Calculated properties

With HSE06 hybrid DFT, we obtain for PbCd4Se5 (R3m) (on the lattice of PbCd4S5) a computed energy band gap of 1.80 eV. With GGA-PBEsol, we obtain for Ag2CdGeO3Se (Cm) a computed energy band gap of 0.00 eV. With HSE06 hybrid DFT, we obtain for CdZn6Se7 (R3m) (-0.75% biaxial strain in the (0001) plane) a computed energy band gap of 1.90 eV. With GGA-PBEsol, we obtain for Sc3Cu2Li (P4/mmm) (on the lattice of Sc3Cu2Zn) a computed energy band gap of 0.00 eV. With HSE06 hybrid DFT, we obtain for Tl6WO12 (R-3) (+4.5% shear strain between [11-20] and [0001]) a computed energy band gap of 1.35 eV. With DFT-LDA, we obtain for TaNb2WCo8 (P3m1) a computed energy band gap of 0.00 eV. With HSE06 hybrid DFT, we obtain for Au7AgCuSn3 (Imm2) a computed energy band gap of 0.00 eV. With HSE06 hybrid DFT, we obtain for CaBiSe2Br (C2/m) (+0.75% biaxial strain in the (001) plane) a computed energy band gap of 2.25 eV. With PBEsol+D3(BJ), we obtain for InGa5Te3Se3 (Cm) (at 1.5 GPa) a computed energy band gap of 0.93 eV. With GGA-PBEsol, we obtain for Rb2CuAuC4 (P4/mmm) a computed energy band gap of 1.80 eV. Calculations on ScTiP2 (R-3m) with GGA-PBEsol yield a computed energy band gap of 0.00 eV. With GW (G0W0@PBEsol), we obtain for Hf2PtS2Se4 (Cm) (+2% uniaxial strain along [001]) a computed energy band gap of 1.51 eV. With rev-vdW-DF2, we obtain for HfSe3 (P21/m) (-3% biaxial strain in the (001) plane) a computed energy band gap of 0.00 eV. When unstrained HfSe3 (ZrSe3 type, P21/m) is measured, the optical gap is 1.02 eV (diffuse reflectance spectroscopy). Calculations on RuCoCuAl (P4mm) (+1.5% shear strain between [001] and [110]) with PBEsol+SOC yield a computed energy band gap of 0.00 eV. With rVV10, we obtain for C12H16Cl2AuN4O2 (P-1) (at 4 GPa) a computed energy band gap of 0.00 eV. Calculations on HfZr2Se6 (P-31m) (P-31m order with 67% unlike pairs) with r²SCAN0 yield a computed energy band gap of 1.97 eV. Calculations on Co4InNi (P-6m2) with r²SCAN+rVV10 yield a computed energy band gap of 0.00 eV. Calculations on BeTe (F-43m) (+0.8% biaxial strain in the (111) plane) with B3PW91 yield a computed energy band gap of 3.08 eV. In experiments on unstrained BeTe (F-43m), the band gap is 2.8 eV (indirect). With SCAN, we obtain for ScTaRuIn (P4mm) a computed energy band gap of 0.00 eV. With evGW0@PBEsol, we obtain for ZrPt2Se6 (C2/m) (-1.2% biaxial strain in the (001) plane) a computed energy band gap of 1.09 eV. With r2SCAN meta-GGA, we obtain for Ti2Ta3V3 (Immm) (at 5 GPa) a computed energy band gap of 0.00 eV. With HISS, we obtain for Sc2CoAl (P4/mmm) a computed energy band gap of 0.00 eV. With GFN1-xTB (tight binding), we obtain for PtNb2S6 (C2/m) (-2.4% biaxial strain in the (001) plane) a computed energy band gap of 0.00 eV. Calculations on Nb6Fe7 (R-3m) (on the lattice of Nb6V7) with r2SCAN meta-GGA yield a computed energy band gap of 0.00 eV. Calculations on Si (C2/m) with DD-r²SCANH yield a computed energy band gap of 0.80 eV. When Si (cubic, Fd-3m) is measured, the band gap is 1.09 eV (300 K). With HSE06 hybrid DFT, we obtain for NaBa2O6At (Fm-3m) a computed energy band gap of 2.89 eV. Calculations on α-PbO2-type SnO2 (Pbcn) (+2.4% uniaxial strain along [001], other dimensions held) with LAK yield a computed energy band gap of 2.06 eV. Measurements on SnO2 (Pbcn) find a band gap of 3.74 eV (film, optical transmission). Calculations on C4H5N3O2 (P1) (at 4 GPa) with r²SCAN+D3(BJ) yield a computed energy band gap of 2.16 eV. Calculations on InB4P3As2 (R3m) with r2SCAN meta-GGA yield a computed energy band gap of 0.00 eV. With HSE06 hybrid DFT, we obtain for HgIn2PbI3Cl (P1) (Cm order with 37% unlike pairs) a computed energy band gap of 1.63 eV. With LAK, we obtain for Fe3Pd5 (Cmmm) (spins ferromagnetic) a computed energy band gap of 0.00 eV. Calculations on Ge5Se6 (R-3m) with r²SCAN+rVV10 yield a computed energy band gap of 0.00 eV.